DFT results

DFT-r2SCAN gives Ba(OH)Br·2H2O [P4/nmm] a net moment of 0.00 μB/atom. VASP (PBEsol with hybrid band edges) gives a crystal of CdTe grown at anion share 0.1 and a temperature of 700 °C, with sodium doping of 10^20.2 per cm³ an acceptor level of 0.0498 eV, a log10 of the compensating charge per cm³ of 19.41 and a supersaturation of 0.0224 eV. Our DFT code (r2SCAN) gives lithium-doped ZnO with a dopant concentration of 10^18.1 cm⁻³, annealed at 900 °C after growth at 1150 °C, an anion share of 0.95 and a hydrogen partial pressure of 10^0 bar (remark: hydrogen from H2 or its compound with the anion, whichever gives it the lower chemical potential) a Fermi level at 300 K of 0.172 eV, an acceptor level of 0.234 eV, a log10 of the solubility per cm³ of 21.07 and a supersaturation of -1.41 eV. DFT-r2SCAN predicts that LaPdSb [P63mc, No. 186] has a volume of 25.5 Å³/atom. DFT-r2SCAN gives a CoO3Rh(0001) slab [R-3, No. 148] (no spin) a surface energy of 1.79 J/m2. r2SCAN+rVV10 predicts that the (001) surface of KRh2P2 [I4/mmm] (another cut) has a surface energy of 0.73 J/m2. VASP (PBEsol with hybrid band edges) gives GaSb–AlSb alloy (40% AlSb) doped with Zn to 10^19.5 cm⁻³, grown at 700 °C, anion share 1 and a hydrogen partial pressure of 10^−3 bar, with a post-growth anneal at 350 °C a log10 of the holes per cm³ of 19.50, an acceptor level of 0.0198 eV, a log10 of the solubility per cm³ of 20.33 and a supersaturation of -0.385 eV. B3LYP-D3(BJ) saddle energies with OrbMol vibrations in transition-state theory and a hole-coating simulation predicts that the SiH2Cl2 molecule at 200 °C has a log10 of the exposure that coats the hole, in Pa·s of 2.01. DFT-HSE06 gives chalcopyrite As2SnZn a calculated band gap of 0.76 eV. In experiments on As2SnZn (I-42d), the band gap is 0.59 eV (single crystal). r2SCAN+rVV10, averaged at 300 K gives CdO6TeTh [P312, No. 149] a mean hole mass of 4.61 mₑ. r2SCAN+rVV10 gives LiLaBi [P63/mmc] (remark: the magnetic order is undecided) a largest atomic moment of 0.16 μB, a magnetisation of 0.06 T, a size of the spin polarisation at Fermi level of 8 % and a lead of parallel spins over the best other order of 1 meV per magnetic atom. DFT-r2SCAN gives Rh2InSn3 [Cmmm] an energy of formation of -0.38 eV/atom. DFT-r2SCAN gives an AuGaPt2(100) slab [P4/mmm, No. 123] a surface energy of 1.41 J/m2. r2SCAN+rVV10 gives CsSrI3 [Pm-3m] an energy of formation of -1.85 eV/atom. r2SCAN+U gives CoK3O4 [I-42m, No. 121] a volume of 18.0 Å³/atom. DFT-r2SCAN gives CaCs2F5Na [Imma, No. 74] a volume of 20.1 Å³/atom. r2SCAN+rVV10 predicts that HPbSc3 [Pm-3m, No. 221] has a largest atomic moment of 0.49 μB, a magnetisation of 0.42 T, a size of the spin polarisation at Fermi level of 38 % and a lead of parallel spins over the best other order of 40 meV per magnetic atom. DFT-r2SCAN gives a SiVZr(001) slab [I4/mmm, No. 139] a surface energy of 1.87 J/m2. DFT-PBEsol predicts that full-Heusler Fe2SiTi has a net moment of 0.00 μB/atom. r2SCAN+rVV10 gives S2Te2Ti5 [C2/m, No. 12] a volume of 18.7 Å³/atom. DFT-r2SCAN gives MgSiO3 [P-1] an energy above competing phases of 37 meV/atom. r2SCAN+U predicts that LaNi2O6Sr [R32, No. 155] has a net moment of 0.10 μB/atom. DFT-r2SCAN gives LaPRh [I41md, No. 109] a calculated band gap of 0.00 eV. In the lab, it shows a band gap of 0 eV (a metal, no gap). DFT-r2SCAN gives PbSb2O6-type O6Sb2Sr [P-31m, No. 162] a density of 5.42 g/cm³, an energy above competing phases of -104 meV/atom and a cohesive energy of 4.74 eV/atom.